Calculated properties

compound	space group	case	method	remark	calculated bandgap [eV]	experimental value
CuCN2 (copper carbodiimide)	R-3m	-4.5% strain applied along the [0001] axis	PBEsol+D3(BJ)	-	0.0	-
C2H8MgN2O4S2	P21/c	pressurized to 2 GPa	HSEsol	-	5.3	-
Mn4Fe2PbGa	P-4m2	-	r²SCAN	not the ground state	0.0	-
AsF3 (arsenic trifluoride)	P63/mmc	-	HSE03	-	4.1	-
C10H6Se2	P-1	-	M05-2X	-	5.4	-
Sr3Ca3HfO8	C2/m	+2% strain applied along the [001] axis	mBJ	-	5.5	-
Ag6AsPO8	R3	biaxial ε_∥ = -3%, (10-10) plane	MS-PBEl	doubtful: the cells may differ in a second way, such as a distortion that only some of them made, so their differences needn't come from the stated change	0.3	-
RhPtAg2Al4	P4mm	-	vdW-DF-cx	-	0.0	-
CuCdAlO3	Cm	-	PBEsol	-	0.0	-
Ruddlesden–Popper La3Co2O7	-	-	r2SCAN-L	-	0.0	-
ordered In0.5Ga0.5B2As3	Cm	-3% strain applied along the [001] axis	PBE0	-	1.4	-
ordered In0.5Al0.5As0.25Sb0.75	Fmm2	-	BLYP	-	0.0	-
cubic SrVO3	Pm-3m	+1% uniaxial strain along [110]	PBEsol	-	0.0	-
TaHf6	I4/mmm	-	PBEsol	-	0.0	-
ordered In0.8Ga0.2N	I-4	-	HSE06	-	0.9	In0.8Ga0.2N (alloy, P63mc): band gap 0.98 eV (film, 10 K, photoluminescence)
In2HfC	P63/mmc	-	HSE06	-	0.0	-
ordered SrCaMg0.5Cd0.5P2	Cm	-1% strain applied along the [100] axis	evGW0@PBEsol	-	2.1	-
Zn6S2SeTe3	P3m1	-	PBE0	-	2.0	-
LiY2RuO6	C2/m	-	HSE06	-	2.3	-
LaZnHfAs3	P21/m	-1.2% strain applied along the [001] axis	HSE06	-	0.0	-
delafossite copper indium oxide	-	+3% shear deformation between [1-100] and [11-20]	HISS	doubtful: the k-points may have missed a band edge, or a crossing of bands	2.7	-
Co2Cu3In5	P3m1	pressurized to 8 GPa	PBEsol+DMFT	-	0.0	-
Ca2Pb3O8	C2/m	-	DD-RSH-CAM	-	3.6	-
palmierite-type Ba3Nb2O8	-	-	TASK	-	6.1	-